Simulation summary

Q: What does HSEsol give for wolframite-type ScNbO4 (space group P2/c) (-2% biaxial strain in the (001) plane)?
A: The calculated minimum vertical band gap is 5.008 eV.
Measurements on unstrained ScNbO4 (monoclinic wolframite-type, P2/c) find a band gap of 4.8 eV (powder, UV-vis diffuse reflectance).

Q: What does GW (G0W0 from PBEsol) give for orthorhombic O3SrTi (space group Amm2, #38)?
A: The calculated minimum vertical band gap is 4.112 eV.
As measured, O3SrTi (Pm-3m) has a smallest direct gap of 3.74 eV (photoelectrolysis quantum efficiency).

Task: estimate the HSE06@PBE result for trigonal S2SeTeZn4 (space group P3m1, #156) (uniaxial strain ∥ [0001]: +3%).
Answer: calculated minimum vertical band gap 0.994 eV

Q: What does TPSS give for orthorhombic AlIn2Sb3 (space group C222_1, #20)?
A: The calculated minimum vertical band gap is 0.392 eV.

Task: estimate the PBE+D3(BJ) result for monoclinic AgF4Li (space group P2_1/c, #14) (uniaxial strain ∥ [100]: +3%).
Answer: calculated minimum vertical band gap 1.652 eV

Task: estimate the PBE result for trigonal AsGaInP (space group P3m1, #156).
Answer: calculated minimum vertical band gap 0.155 eV

Q: What does rev-vdW-DF2 give for hexagonal ordered W0.5Mo0.5Te2 (space group P-6m2, #187)?
A: The calculated minimum vertical band gap is 0.923 eV.

Q: What does HSE06@PBE give for trigonal ordered AlP0.5Sb0.5 (space group P3m1, #156) (uniaxial strain ∥ [11-20]: -1%)?
A: The calculated minimum vertical band gap is 0.849 eV.